| Crystal | Space group | measured | Theory | Heat of formation [eV/atom] |
|---|---|---|---|---|
| Si2ON2 | Cmc21 | formation enthalpy = -888 kJ/mol (powder, 298.15 K, Knudsen-cell mass spectrometry) | r2SCAN+D4 | -1.88 |
| LaIn3 | Pm-3m, cubic | formation enthalpy = -49.94 kcal/mol (AuCu3 type, 298 K, DTA) | PBE+D3 | -0.52 |
| SnGeS3 | P21/c, monoclinic | - | DFT-HSE06 | -0.43 |
| alpha-Bi2O3 | P21/c | formation enthalpy = -570.7 kJ/mol, or -1.183 eV/atom (298 K) | DFT-HSE06 | -1.11 |